Computed values

Compound, Space group, System, Functional, Volume [Å³ per atom], expt.
YAg, Pm-3m, -, LAK, 25.5, volume = 23.70 Å³/atom (diffraction)
CsCl-type LuAu, -, (001)-plane biaxial strain: -1.5%, CHGNet 0.3.0 (machine-learned potential), 21.9, unstrained LuAu (Pm-3m): volume = 21.35 Å³/atom (diffraction)
β-Sn, "I41/amd, No. 141", -, r²SCAN, 27.6, volume = 27.05 Å³/atom (diffraction)
löllingite (FeAs2), -, +3% [100] uniaxial strain, r²SCAN, 15.2, unstrained FeAs2 (Pnnm): volume = 15.24 Å³/atom (diffraction)